According to r2SCAN, rhombohedral Co1 Si2 Zr1 (R-3m) has a volume of 14.4 Å³/atom.

At the HSE06 level, rhombohedral Ag3 K3 P2 (R-3m) (using the K3Ag3As2 cell parameters) shows a calculated band gap of 1.86 eV.

According to r2SCAN, tetragonal Au4 Na1 P2 Rb1 (I-4) (remark: without LO-TO splitting) has a top optical phonon of 467 cm-1.

According to PBEsol0, orthorhombic tin monoselenide (Pnma) (+0.8% [100] uniaxial strain) has a calculated band gap of 1.59 eV. When unstrained SnSe (Pnma) is measured, the band gap is 0.88 eV (polycrystal, 95% dense, UV-Vis-NIR reflectance).

At the r2SCAN level, L12 TiIr3 (Pm-3m) (+2% (111) biaxial strain) shows a lowest optical phonon at the zone centre (negative if imaginary) of 111.7 cm⁻¹.

At the PBEsol level, monoclinic ordered PbSi0.5Ge1.5 (Cm) (using the Sn2SiGe3 cell parameters) shows a density of states within about 0.2 eV of the Fermi level of 0.092 states/eV per atom.

According to HSE06, CdPd5As (P4/mmm) has a calculated band gap of 0.00 eV.

According to MACE-MPA-0 (machine-learned potential), triclinic B3 K1 S5 (P1) (-2.4% [010] uniaxial strain) has an energy relative to the unstrained cell of 4.347 meV/atom and a uniaxial stress, positive in tension of -2.684 GPa.

At the PET-MAD-S 1.6 (machine-learned potential) level, Hg3ZnS3Te (R3m) (remark: without LO-TO splitting) shows a top optical phonon of 282 cm-1.

At the rev-vdW-DF2 level, monoclinic strontium pyrovanadate (C2/m) shows an energy of formation of -2.97 eV/atom.

According to MGGAC, TmAgTe2 (P-421m) (remark: doubtful: the average over energy may be far from the value at the Fermi level itself, and can even change the other way) has a density of states within about 0.2 eV of the Fermi level of 0.470 states/eV per atom and a spin polarisation near the Fermi level of -80.86 %.

According to r2SCAN, Ca2CoZnO2Se2 (P3m1) (remark: not the ground state) has a calculated band gap of 0.76 eV.

At the r2SCAN level, orthorhombic C1 Hf3 N3 V1 (Pmmm) shows a spin polarisation near the Fermi level of 23.23 %.

At the HSE06 level, Sr3CoO6 (C2/m) shows an energy of formation of -1.77 eV/atom.

According to HSE06, hexagonal Fe3 In1 Sn2 (P6/mmm) (remark: not the ground state; doubtful) has an elastic constant C44 of 32.45 GPa, a Poisson's ratio (Hill average) of 0.235, a longitudinal speed of sound in a polycrystal of 4.255 km/s, a transverse speed of sound in a polycrystal of 2.504 km/s and an elastic Debye temperature of 308.1 K.

According to HSE06, trigonal Cu2 K1 Na1 Se2 (P-3m1) (-1% (0001) biaxial strain) has a volume of 22.1 Å³/atom.

At the Stillinger-Weber (force field) level, monoclinic Cd2 Hg1 S3 Se1 Zn1 (Pm) shows a volume of 24.3 Å³/atom.

At the HISS level, D022 vanadium trialuminide shows a calculated band gap of 0.00 eV.

According to PBEsol, hexagonal Cu1 Sc1 Sn1 (P6_3mc) (using the ScPtSn cell parameters) has a calculated band gap of 0.00 eV.

According to PBEsol, SmIr2Ge2 (I4/mmm) has an energy of formation of -0.75 eV/atom.

At the HSE06 level, L21 ZrPd2Al shows a lowest optical phonon at the zone centre (negative if imaginary) of 48.96 cm⁻¹.

According to rev-vdW-DF2, monoclinic Hf1 S1 Te1 (C2/m) has a density of states within about 0.2 eV of the Fermi level of 0.137 states/eV per atom.

According to HSEsol+SOC, monoclinic Ba1 F1 S1 (C2/m) has a calculated band gap of 3.58 eV. In the lab, Ba1 F1 S1 (C2/m) shows a band gap of 2.7 eV (optical reflectance).

At the LAK level, rhombohedral C1 Ga1 V2 (R3m) shows an energy of formation of -0.56 eV/atom.